First-principles data

DyFe4Be (P6/mmm), (11-23) surface | DFT-r2SCAN | surface energy: 2.1 J/m²
potassium tetraperoxotantalate (K3Ta(O2)4) (I-42m) | DFT-r2SCAN | electronic permittivity by r2SCAN: 2.60
Ca4SnS5 (I4/mmm) | DFT-HSE06 | energy of formation: -1.9 eV per atom
yttrium monocarbide (YC) (Fm-3m) | DFT-r2SCAN | mean linear thermal expansion at 300 K in the full quasi-harmonic approximation by r2SCAN: 8.1 10⁻⁶/K | share of the positive part of the expansion at 300 K that modes with a negative Grüneisen parameter cancel, by r2SCAN: 0.00 %
O4 Sn1 V1 (Cmmm) | HSE06, on the structure from r2SCAN+U | electronic permittivity in HSE06: 5.30
Ac1 In5 (P4/mmm) | Meep, on r2SCAN | wire-grid extinction ratio at 248 nm: 15.2 dB | wire-grid transmittance at 248 nm: 46 %
Ba1 Pd2 S4 (P21/m) | TASK | computed excess of the least direct gap over the band gap in TASK: 0.13 eV
Ca1 In2 N2 (R-3m) | DFT-r2SCAN | energy of formation: -0.6 eV per atom
Nd3Te4 (I-43d) | PBEsol, at 300 K with vibrations | volume at 300 K with vibrations by PBEsol: 29.96 Å³ per atom [expt.: volume 29.95 Å³/atom (diffraction)]
Mo6 Ru1 Ti1 (P4/mmm) | DFT-r2SCAN | energy of formation: 0.0 eV per atom
defect chalcopyrite HgIn2Te4, (100) face | DFT-r2SCAN | surface energy: 0.3 J/m²
Ge1 H1 La1 (Cmcm) | Boltzmann equation in r2SCAN (remark: without scattering by electrons; metallic, and in good metals electrons carry most of the heat; the lattice part leaves out scattering by electrons, so may be too high) | ratio of the best direction's lattice thermal conductivity to the worst's at 300 K by the Boltzmann equation in r2SCAN: 2.27 | lattice thermal conductivity in its worst direction at 300 K by the Boltzmann equation in r2SCAN: 6.97 W/(m K) | mean lattice thermal conductivity in r2SCAN at 300 K: 11.55 W/(m K)
Mn1 O6 Rh1 Sm2 (P-1), element: O | harmonic phonons in HSE06 (with PBEsol+U's Born charges) | lowest optical phonon at Γ (negative if imaginary) by HSE06: 89 cm⁻¹ | highest phonon at Γ without the LO shift by HSE06: 693 cm⁻¹ | lowest phonon among the waves that double the cell (negative if imaginary) by HSE06: 63 cm⁻¹ | most imaginary phonon (negative, or 0 if there is none) by HSE06: 0 cm⁻¹ | top of the phonon spectrum by HSE06: 714 cm⁻¹ | mean phonon frequency by HSE06: 341 cm⁻¹
orthorhombic GeS (Pnma) | r2SCAN+rVV10 | lattice thermal conductivity along a at 300 K by the Boltzmann equation in r2SCAN: 1.90 W/(m K) | lattice thermal conductivity along b at 300 K by the Boltzmann equation in r2SCAN: 11.03 W/(m K) | lattice thermal conductivity along c at 300 K by the Boltzmann equation in r2SCAN: 4.26 W/(m K) | free path beyond which half of the heat is carried at 300 K by the Boltzmann equation in r2SCAN: 24.4 nm | mean lattice thermal conductivity with one isotope of each element at 300 K by the Boltzmann equation in r2SCAN: 6.04 W/(m K) | share of the heat-carrying phonons' scattering that is by four-phonon collisions at 300 K by the Boltzmann equation in r2SCAN: 8.3 % [expt.: thermal conductivity 2 W/(m K) (single crystal, 298 K, approximate)]
galena (lead(II) sulfide) (Fm-3m) | phonons at Γ and the response to a field (r2SCAN) | polar phonon's effective energy: 27 meV
rhombohedral dysprosium oxyfluoride | r2SCANh (remark: without LO-TO splitting) | top optical phonon: 495 cm⁻¹
C1 Co1 Tm1 (P42/mmc) | r2SCAN+rVV10 | bulk modulus: 148 GPa
Mg5Rh6Ge (Immm) | DFT-r2SCAN | density: 7.78 g/cm³ | energy above competing phases: -10 meV/atom | cohesive energy: 4.34 eV/atom | states at Fermi level: 0.36 per eV per atom
Ge1 Si1 Zr1 (Cmcm) | DFT-r2SCAN | plasma frequency along a: 4.14 eV | plasma frequency along b: 2.43 eV | plasma frequency along c: 4.39 eV
Au1 Ca6 (P21/m) | DFT-r2SCAN | computed band gap: 0.0 eV
Fe1 O6 Sr1 Te1 (C2), start: r²SCAN | spin-polarised G0W0 from r2SCAN (with PBEsol+U's spin-orbit coupling added) | band gap by G0W0 from r2SCAN with spin-orbit coupling: 2.19 eV | splitting of the conduction edge between the spins by G0W0 from r2SCAN with spin-orbit coupling: 0.00 eV | margin from the conduction edge up to the lowest empty d level by G0W0 from r2SCAN with spin-orbit coupling: 0.00 eV
Mg1 O3 V1 (Cmcm), temperature: 300 | DFT-HSE06 (remark: without scattering by spins) | lattice thermal conductivity in its best direction at 300 K by the Boltzmann equation in HSE06: 15.91 W/(m K) | mean lattice thermal conductivity with one isotope of each element at 300 K by the Boltzmann equation in HSE06: 14.86 W/(m K) | lattice thermal conductivity along a at 300 K by the Boltzmann equation in HSE06: 15.68 W/(m K) | lattice thermal conductivity along b at 300 K by the Boltzmann equation in HSE06: 12.70 W/(m K) | lattice thermal conductivity along c at 300 K by the Boltzmann equation in HSE06: 15.91 W/(m K)
monoclinic lithium sulfate | Boltzmann equation in r2SCAN+rVV10 | share of the lattice thermal conductivity that is tunnelling between modes at 300 K by the Boltzmann equation in r2SCAN: 16.67 % | ratio of the best direction's lattice thermal conductivity to the worst's at 300 K by the Boltzmann equation in r2SCAN: 1.37 | lattice thermal conductivity in its worst direction at 300 K by the Boltzmann equation in r2SCAN: 2.53 W/(m K) | mean width of the phonons, as a share of their frequency, at 300 K by the Boltzmann equation in r2SCAN: 3.58 % | mean lattice thermal conductivity in r2SCAN with dispersion forces at 300 K: 3.05 W/(m K)
ternary skutterudite Rh2Ge3S3 (R-3), temperature: 300, mass of: Ge, mass: 204.0 | Boltzmann equation in r2SCAN, with Ge's mass set to 204 | mean lattice thermal conductivity at 300 K by the Boltzmann equation in r2SCAN, with one element's mass changed: 9.39 W/(m K) | lattice thermal conductivity in its best direction at 300 K by the Boltzmann equation in r2SCAN, with one element's mass changed: 9.55 W/(m K) | lattice thermal conductivity in its worst direction at 300 K by the Boltzmann equation in r2SCAN, with one element's mass changed: 9.31 W/(m K) | ratio of the best direction's lattice thermal conductivity to the worst's at 300 K by the Boltzmann equation in r2SCAN, with one element's mass changed: 1.03 | mean lattice thermal conductivity with one isotope of each element at 300 K by the Boltzmann equation in r2SCAN, with one element's mass changed: 9.82 W/(m K) | mean width of the phonons, as a share of their frequency, at 300 K by the Boltzmann equation in r2SCAN, with one element's mass changed: 0.60 %
Ge1 In1 Te3 (R-3), (0001) face | r2SCAN+rVV10 | ionization potential: 5.5 eV
gallium(III) oxide (Ga2O3) (Pbcn), (100) face | DFT-r2SCAN | surface energy: 1.4 J/m²
Ca1 Ga1 P1 (Cmcm), temperature: 300, grain: 20 | Boltzmann equation in the hybrid HSE06 (remark: without scattering by electrons; metallic, and in good metals electrons carry most of the heat; the lattice part leaves out scattering by electrons, so may be too high) | mean lattice thermal conductivity at 300 K by the Boltzmann equation in HSE06: 7.39 W/(m K) | lattice thermal conductivity in its worst direction at 300 K by the Boltzmann equation in HSE06: 5.17 W/(m K) | ratio of the best direction's lattice thermal conductivity to the worst's at 300 K by the Boltzmann equation in HSE06: 1.68 | mean lattice thermal conductivity in HSE06 at 300 K in grains of 20 nm: 3.1 W/(m K)
ordered Ge0.5Si0.5O2 (P3121), temperature: 600, bands: hse06, carriers: electrons, doping: 19 | perturbation theory (r2SCAN) | electronic permittivity, as AMSET was given it: 2.6
cadmium hypophosphite (Cd(H2PO2)2) (C2/c) | r2SCAN+rVV10 | shear modulus: 9 GPa | Young's modulus: 24 GPa
ordered Zr0.5Ti0.5As (P63mc), (10-10) face | DFT-r2SCAN | work function: 4.2 eV
GdPt2Si2 (P4/nmm), (100) surface | r2SCAN+rVV10 | work function: 4.3 eV
Ag2 S1 Se2 Sn1 (Cmc21) | strained cells' levels (r2SCAN, without spin-orbit coupling) | holes' deformation potential: 3.0 eV